ordered Cd₀.₂Zn₀.₈O (I4/mmm), (001)-plane biaxial strain: -1% / SCAN+rVV10 / calculated smallest direct gap 2.194 eV
YOF (R-3m), on the lattice of BiOF / GW (G0W0 from PBE) / calculated smallest direct gap 6.313 eV
wolframite InTaO4 (P2/c), +0.5% biaxial strain in the (001) plane / HSE06 / calculated smallest direct gap 5.476 eV / energy relative to the unstrained cell 0.458 meV/atom / mean in-plane stress, positive in tension 1.485 GPa
Ga₇P₆Sb (Cm) / GW (G0W0 from HSE06) / calculated smallest direct gap 1.754 eV
tetragonal scheelite bismuth vanadate (I4₁/a) / HSE06 / calculated smallest direct gap 3.489 eV / hole mass (harmonic mean over directions) 1.102 m_e
tellurium dioxide (TeO₂) (P4̄2₁m) / GW (G0W0 from HSE06) / calculated smallest direct gap 5.854 eV; vs experimental value: TeO2 (alpha-TeO2 (paratellurite), P41212): smallest direct gap 3.79 eV (powder, diffuse reflectance spectroscopy)
ordered Cs₀.₅Rb₁.₅Cd₂OSe₂ (P1) / GW (G0W0 from r²SCAN) / calculated smallest direct gap 2.544 eV
NaAlSiS₄ (I4̄) / DSH / calculated smallest direct gap 6.068 eV
SrCaV₂O₇ (C2), in the unit cell of CaCdV₂O₇ / optB88-vdW / calculated smallest direct gap 3.569 eV
lithium potassium molybdate (KLiMoO₄) (I4̄), in the unit cell of KLiCrO₄ / HSE03 / calculated smallest direct gap 6.039 eV
Ca₄Hf₃O₁₀ (I4/mmm), in the unit cell of Sr₄Hf₃O₁₀ / LDA / calculated smallest direct gap 3.812 eV
CdGa₄Sb₄Se (R3m) / GW (G0W0 from r²SCAN) / calculated smallest direct gap 0.963 eV
Sb₃Cl₁₄Br (I4/m) / HLE17 / calculated smallest direct gap 0.585 eV
RbAgF₆ (R3̄) / evGW0@r²SCAN / calculated smallest direct gap 6.231 eV
alpha-P3N5 (C2/c) / vdW-DF2 / calculated smallest direct gap 3.897 eV
Ba2TiOS3 (Immm), on the lattice of Ba2HfOS3 / HSEsol / calculated smallest direct gap 1.720 eV
Ag₃AlGa₂S₆ (P31c), uniaxially strained by +2.4% along [112̄0], zero transverse strain / B1WC / calculated smallest direct gap 2.223 eV
PbZrN₂ (R3̄m) / HSE06 / calculated smallest direct gap 1.720 eV / hole mass (harmonic mean over directions) 0.309 m_e / shear modulus (Hill average) 101.9 GPa / Young's modulus (Hill average) 253.0 GPa / elastic constant C11 322.5 GPa / elastic constant C12 86.32 GPa
SnGa₄S₇ (Pc) / PBE0 / calculated smallest direct gap 4.207 eV; vs experimental value: band gap 3.1 eV
ordered Zn₀.₅Cd₀.₅Te (P4̄m2) / RS-DDH / calculated smallest direct gap 1.567 eV
Ba3Mg2Cu2Bi4 (P-3m1), +1% biaxial strain in the (0001) plane / HSE06 / calculated smallest direct gap 0.498 eV
ordered YSc₀.₅Al₀.₅N₂ (C2/m) / PBEsol / calculated smallest direct gap 1.134 eV
ordered Ca₂Sn₀.₅Ge₀.₅Se₃ (C2/m) / HSE06 / calculated smallest direct gap 1.900 eV / hole mass (harmonic mean over directions) 0.344 m_e
Y6ScInN8 (P2/m) / GW (G0W0 from PBEsol) / calculated smallest direct gap 1.126 eV
ordered W₀.₅Mo₀.₅S₀.₂₅Se₁.₇₅ (P3m1), (0001)-plane biaxial strain: +0.5% / GFN1-xTB (tight binding) (remark: doubtful: it relaxed to a cell whose proportions differ from the given one's by over 8%) / calculated smallest direct gap 0.558 eV
ordered Mg₀.₂₅Hg₀.₇₅S₀.₅Se₀.₅ (R3m) / PBE0 / calculated smallest direct gap 1.096 eV
MoSeTe (Cm), (100)-plane biaxial strain: -1.5% / r²SCAN+rVV10 / calculated smallest direct gap 0.993 eV
cubic Hf3N4 (I-43d), -1.5% biaxial strain in the (110) plane / r²SCAN / calculated smallest direct gap 1.298 eV; vs experimental value: unstrained Hf3N4 (I-43d): band gap 1.8 eV (at an unstated temperature, by x-ray absorption and emission)
MgNbOsAl (F4̄3m) / PBEsol / calculated smallest direct gap 1.059 eV
moganite (silica) (C2/c), +1.5% axial strain in the [100] direction / DD-r²SCANH / calculated smallest direct gap 10.52 eV; vs experimental value: unstrained SiO2 (P42/mnm): optical gap 8.75 eV (single crystal, 290 K, optical absorption threshold)
selenium dioxide (SeO₂) (P4₂/mbc) / r²SCAN+D3(BJ) / calculated smallest direct gap 4.221 eV
CTe2 (Pbcn) / rVV10 / calculated smallest direct gap 0.671 eV